{"compound": "PbZnS₂", "space_group": "#115", "method": "PET-OMat-S (machine-learned potential)", "remark": "without LO-TO splitting", "top zone-centre optical mode [1/cm]": 267}
{"compound": "Zr₃CN₂", "space_group": "#12", "system": "50% unlike-species pairs, C2/m ordering", "method": "rSCAN", "remark": "doubtful: it includes the strain energy of another functional's geometry", "heat of formation [eV per atom]": -1.7}
{"compound": "LaScO3", "space_group": "P21/m", "expt.": "LaScO3 (Pnma): band gap = 6.0 eV (onset of optical conductivity)", "method": "PBE", "calculated minimum direct band gap [eV]": 3.972}
{"compound": "hcp Ru", "space_group": "P63/mmc", "method": "CHGNet 0.3.0 (machine-learned potential)", "lowest zone-center optical phonon frequency (negative if imaginary) [1/cm]": 82.42}